First-principles data

formula & space group & system & theory & remark & WF [eV] & measured \\
\hline
Sc5Zn4Al & P4/mmm & (101) surface, 13.0 Å film & PBEsol & - & 3.6 & - \\
TaAsTe & Immm & (001) surface, 6.4 Å film & MS0 & - & 4.7 & - \\
BaPtAuBiSb & P21/m & (010) face, 4.8-Å-thick slab & r2SCAN+D3(BJ)+SOC & - & 3.1 & - \\
Ga8Te3Se5 & - & As substituting for Se (site 1 of 5) in a sheet, 20% As & revTPSS & doubtful & 5.3 & - \\
BaMgPtGe2 & I-4m2 & (100) face, 8.8-Å-thick slab & LDA & - & 3.5 & - \\
Hf5VRu4 & P4/mmm & (110) surface, 6.8 Å film & HSE06 & - & 4.4 & - \\
UGe3 & Pm-3m & (111) surface, 7.2 Å film & mBEEF & - & 4.2 & - \\
CuZn2Al & Pmmn & (100) face, 8.6-Å-thick slab & vdW-DF3-opt1 & - & 4.6 & - \\
ScAuSn & P63mc & (10-10) surface, 11.8 Å film & PBEsol & - & 4.6 & - \\
TiPd & - & (010) film, about 11 Å thick (on the ordered crystal's own axes) & HISS & - & 4.0 & - \\
IrPt8 & I4/mmm & (110) face, 11.7-Å-thick slab & r2SCAN+SOC & - & 5.6 & - \\
Pd7Cu4Ga & P-3m1 & (10-10) face, 7.3-Å-thick slab & r2SCAN+rVV10 & - & 5.0 & - \\
Sr2NiGe2 & C2/m & (010) face, 8.6-Å-thick slab & PBEsol & - & 3.2 & - \\
CoCu2Al & C2/m & (010) face, 6.7-Å-thick slab & r2SCAN & - & 4.2 & - \\
Pd8SbTe2 & - & (100)-cut slab, around 7 Å in thickness, indices relative to the ordered structure's axes & MVS & - & 4.6 & - \\
LaAg2Zn2 & I4/mmm & (100) face, 4.3-Å-thick slab & r2SCAN & - & 3.7 & - \\
Ca2BeN2 & I4/mmm & (100) face, 7.0-Å-thick slab & PBEsol+D3(BJ) & - & 2.5 & - \\
TaMo3C2N2 & P-6m2 & (11-20) face, 4.3-Å-thick slab & HSE06 & - & 4.0 & - \\
SrPtIn & Pnma & (010) face, 9.1-Å-thick slab & r2SCAN & - & 3.1 & - \\
HfRhSi & - & (100)-cut slab, around 13 angstroms thick, outermost hafnium swapped out for zirconium & PBEsol & - & 2.8 & - \\
Y2RhSn & P21/m & (010) face, 7.7-Å-thick slab & HSE06 & - & 3.3 & - \\
FeCoSi & - & (010)-cut slab, around 7 angstroms thick, outermost cobalt swapped out for hafnium & PBEsol & - & 3.5 & - \\
zirconium diselenide & P-6m2 & two-dimensional (2D) nanosheet, 5-layer & rev-vdW-DF2 & - & 5.8 & ZrSe2 (P-3m1): work function 5.22 eV (single crystal, (001) face, photoemission) \\
TiTaAlN & P-6m2 & (11-20) surface, 4.5 Å film & HSE12s+SOC & - & 3.7 & - \\
Sc3RhAl3Si2 & P-62m & (10-10) face, 11.4-Å-thick slab & r2SCAN+rVV10 & - & 3.5 & - \\
PdSnSe2 & - & (11-20)-cut slab, about 8 Å thick, orientation given in the ordered crystal's axes, with germanium in place of the outermost tin & PBEsol & - & 4.8 & - \\
ordered NiGa0.8Al0.2 & P4/mmm & (110) face, 6.1-Å-thick slab & HSE06 & - & 4.8 & - \\
Mo2PtC & P-3m1 & (10-10) face, 5.0-Å-thick slab & r2SCAN+SOC & - & 4.3 & - \\
CoTi2Se4 & C2/m & (001) face, 10.7-Å-thick slab & PBEsol & - & 4.8 & - \\
Au2AgZn & P4/mmm & (110) surface, 4.2 Å film & r2SCAN & doubtful & 4.6 & - \\
Sc2S & P63/mmc & (10-10) face, 8.9-Å-thick slab & PBEsol & - & 3.0 & - \\
LaZnSi & I41md & (110) surface, 7.5 Å film & optB86b-vdW & - & 3.6 & - \\